DFT results

| formula | space group | method | volume [Å³ per atom] | expt. |
|---|---|---|---|---|
| 14H-plumbous iodide | P3m1 | r2SCAN+rVV10 | 42.4 | PbI2 (R-3m): volume = 41.84 Å³/atom (diffraction) |
| Tl2LiMnH6 | P-3m1 | DFT-r2SCAN | 12.9 | - |
| RbK2V3Cl18 | Imm2 | SevenNet-0 (machine-learned potential) | 31.2 | - |
| In4Ga3BSb8 | P3m1 | PET-OMAD-S (machine-learned potential) | 29.9 | - |